Task: estimate the PBE result for Ti2SiGe (Pmmm).
Answer: mean Fermi velocity 3.707 10⁵ m/s

Task: estimate the r2SCAN+rVV10 result for simple cubic elemental bismuth (remark: doubtful).
Answer: mean Fermi velocity 17.32 10⁵ m/s

Q: What does optB88-vdW give for KCuF2 (P4/mmm, #123)?
A: The mean Fermi velocity is 1.587 10⁵ m/s, the shear modulus (Hill average) is 14.34 GPa, the Young's modulus (Hill average) is 39.43 GPa, the elastic constant C11 is 65.79 GPa, the elastic constant C12 is 57.82 GPa and the elastic constant C13 is 31.33 GPa.

Q: What does r²SCAN give for AgInOSe (P3m1, #156) (remark: doubtful)?
A: The mean Fermi velocity is 2.932 10⁵ m/s.

Task: estimate the r2SCAN+SOC result for ThSi2 (Fm-3m) (remark: doubtful).
Answer: mean Fermi velocity 7.073 10⁵ m/s

Task: estimate the PBEsol result for Eu2SeTe (R-3m) (+1.6% biaxial strain in the (0001) plane).
Answer: mean Fermi velocity 1.403 10⁵ m/s and largest spin moment on one atom 6.809 μB

Q: What does PBEsol give for tantalum(III) nitride (P6_3mc, #186) (remark: doubtful)?
A: The mean Fermi velocity is 3.218 10⁵ m/s.

Q: What does LDA give for titanium disulphide (P-3m1, #164) (uniaxial [11-20] strain of +0.75%)?
A: The mean Fermi velocity is 3.500 10⁵ m/s, the energy relative to the unstrained cell is 0.466 meV/atom and the uniaxial stress, positive in tension is 1.160 GPa.

Q: What does LDA give for AlSn (P3m1, #156) (remark: doubtful)?
A: The mean Fermi velocity is 10.29 10⁵ m/s.

Q: What does LDA give for AgTl (P4/mmm, #123) (lattice parameters set to AgCd values) (remark: doubtful)?
A: The mean Fermi velocity is 12.39 10⁵ m/s.

Task: estimate the PBE result for NiAg (R-3m, #166) (+1.5% axial strain along [0001] at fixed cross-section).
Answer: mean Fermi velocity 3.103 10⁵ m/s

Q: What does LDA give for ZnGeN2 (P-6m2)?
A: The mean Fermi velocity is 3.462 10⁵ m/s.

Task: estimate the PBE result for InSbPAs (Pmm2) (remark: doubtful).
Answer: mean Fermi velocity 9.174 10⁵ m/s

Task: estimate the LDA result for SnZnS2 (P4/mmm, #123) (remark: doubtful).
Answer: mean Fermi velocity 7.944 10⁵ m/s

Q: What does PBE give for IrMnCoSi (F-43m, #216)?
A: The mean Fermi velocity is 5.832 10⁵ m/s and the largest spin moment on one atom is 3.240 μB.

Task: estimate the rSCAN result for Nb2Mo (P-3m1) (remark: doubtful).
Answer: mean Fermi velocity 5.728 10⁵ m/s

Task: estimate the LDA result for titanium(III) nitride (P6_3/mmc, #194) (lattice parameters set to ZrN values) (remark: doubtful).
Answer: mean Fermi velocity 2.876 10⁵ m/s

Q: What does LDA give for manganese bismuthide (P6_3/mmc, #194) ((11-20) in-plane biaxial strain of -0.75%)?
A: The mean Fermi velocity is 3.253 10⁵ m/s, the spin polarisation near the Fermi level is -27.42 %, the largest spin moment on one atom is 2.910 μB, the energy relative to the unstrained cell is 0.978 meV/atom and the mean in-plane stress, positive in tension is -0.759 GPa.
When MnBi (P63/mmc) is measured, the ordered moment is 3.9 μB (for Mn, at 5 K, by neutron diffraction, on a single crystal).

Q: What does LDA (VWN) give for zirconium disulphide (Fm-3m, #225)?
A: The mean Fermi velocity is 3.471 10⁵ m/s.

Q: What does PBE give for Pt2O (P-3m1, #164)?
A: The mean Fermi velocity is 2.968 10⁵ m/s, the Drude plasma energy (along c) is 1.386 eV, the resistivity times mean free path, ρλ (mean over directions) is 51.77 10⁻¹⁶ Ω m², the resistivity times mean free path, ρλ (in the basal plane) is 43.02 10⁻¹⁶ Ω m² and the resistivity times mean free path, ρλ (along c) is 87.19 10⁻¹⁶ Ω m².

Q: What does PBEsol give for L11 CuNi (R-3m, #166)?
A: The mean Fermi velocity is 3.503 10⁵ m/s and the largest spin moment on one atom is 0.094 μB.

Task: estimate the PBEsol result for niobium-three-tin (Pm-3m, #221) (remark: doubtful).
Answer: mean Fermi velocity 3.010 10⁵ m/s

Task: estimate the TPSS result for zirconium(III) nitride (P6_3/mmc, #194) (remark: doubtful).
Answer: mean Fermi velocity 4.666 10⁵ m/s

Q: What does PBE give for MoC (P63/mmc) (remark: doubtful)?
A: The mean Fermi velocity is 3.566 10⁵ m/s.